Simulation summary

When GaAl6As7 (I-4m2) is calculated with PET-OMat-S (machine-learned potential), the minimum optical phonon frequency ω_min at the Γ point (imaginary modes negative) is 52.63 cm⁻¹, the orientation-averaged phonon thermal conductivity at room temperature is 39.75 W/(m·K), the lattice thermal conductivity perpendicular to the c axis at room temperature is 46.41 W/(m·K) and the average lattice thermal conductivity of the isotopically pure crystal at room temperature is 39.97 W/(m·K).
When InGaNSb (Pmn21) is calculated with PBEsol, the density of states within about 0.2 eV of the Fermi energy is 0.269 states/eV per atom, the Voigt–Reuss–Hill shear modulus is 31.82 GPa, the VRH-averaged elastic modulus E is 84.07 GPa, the Hill-averaged Poisson ratio is 0.321, the polycrystalline longitudinal sound velocity is 4.182 km s⁻¹ and the transverse wave speed c_T in a polycrystalline solid is 2.147 km s⁻¹.
We ran PET-OMat-S+D3(BJ) (machine-learned potential) on Ag2ZnO4 (I41/a) and found that its V/N is 11.6 A^3/atom.
When MgSiPAs (I212121) is calculated with AM05, the V/N is 22.4 A^3/atom.
We ran PET-MAD-S 1.6 (machine-learned potential) on InGa4AlAs6 (P3m1) (remark: without LO-TO splitting) and found that its highest Γ-point phonon frequency is 373 cm⁻¹.
When Al4ZnGa (P4/mmm) is calculated with TM, the V/N is 15.5 A^3/atom.
When GeSiO4 (Cmmm) (under biaxial strain of -0.8% in the (010) plane) is calculated with PBEsol, the computed band gap E_g is 3.25 eV.
When Sr2CaRuSe6 (I4/m) is calculated with PBEsol, the density of states within about 0.2 eV of the Fermi energy is 0.608 states/eV per atom.
We ran r2SCAN on KZrO3 (C2/m) and found that its minimum optical phonon frequency ω_min at the Γ point (imaginary modes negative) is 97.11 cm⁻¹, its average high-frequency dielectric constant is 3.641 and its static refractive index n(0) averaged over directions is 1.908.
We ran PBEsol on TiRh2In (P4/mmm) and found that its ρλ figure of merit for basal-plane transport is 10.10 10⁻¹⁶ Ω m².
When Tl2GeSeTe (P21/m) is calculated with LAK (remark: doubtful: it includes the strain energy of another functional's geometry), the formation energy is -0.28 eV/atom.
When Rb2Ca2SbBi (P4mm) (under uniaxial strain of +3% in the [100] direction) is calculated with r2SCAN+D4, the strain energy per atom is 3.823 meV atom⁻¹ and the σ (uniaxial, tension positive) is 0.980 GPa.
We ran HISS on CdRhNiSn (F-43m) and found that its V/N is 15.5 A^3/atom.
When CsNbO3 (P4mm) is calculated with PBEsol (remark: doubtful), the hole conductivity effective mass (directional harmonic mean) is 1.607 mₑ.
When BaSrSbCl (R3m) is calculated with HSE06, the formation energy is -1.73 eV/atom.
We ran PBEsol on Ag4SeS3 (Pm) and found that its formation energy is -0.01 eV/atom.
We ran PET-OMat-S (machine-learned potential) on MgAg2SbS4 (I-42m) and found that its formation energy is -0.39 eV/atom.
When SrSiN2 (Cmce) is calculated with r2SCAN, the electron effective mass m* is 0.44 mₑ.
When K3Ga3SeS2Te3 (P1) is calculated with rVV10 (remark: without LO-TO splitting), the highest Γ-point phonon frequency is 278 cm⁻¹.
We ran HSE06 on monocalcium aluminate (P21/m) and found that its lattice parameter a is 5.548 angstrom, its lattice constant b is 3.767 angstrom, its cell length c is 7.044 angstrom, its ρ is 3.637 g cm⁻³, its average nearest-neighbor distance ⟨d_NN⟩ is 1.944 angstrom and its conventional unit-cell parameter β is 101.4 deg. As measured, CaAl2O4 (P21/m) has a = 5.556, b = 3.763, c = 7.056 Å (on the paper's own axes). As measured, CaAl2O4 (P21/c) has a density of 2.98 g/cm³ (printed as relative density).
When L21 YPd2Sn (external pressure of 7.5 GPa) is calculated with HSEsol, the V/N is 17.7 A^3/atom. Experiment gives YPd2Sn (Fm-3m) at ambient pressure a volume of 18.96 Å³/atom (diffraction).
We ran GAM on KBa2AsO5 (Immm) and found that its hole conductivity effective mass (directional harmonic mean) is 2.537 mₑ.
When TiCoSi (P-62m) is calculated with optB88-vdW, the density of states within about 0.2 eV of the Fermi energy is 0.769 states/eV per atom.
When In2AlNAs2 (I-4m2) (+1% biaxial strain in the (001) plane) is calculated with r2SCAN, the minimum optical phonon frequency ω_min at the Γ point (imaginary modes negative) is 73.57 cm⁻¹.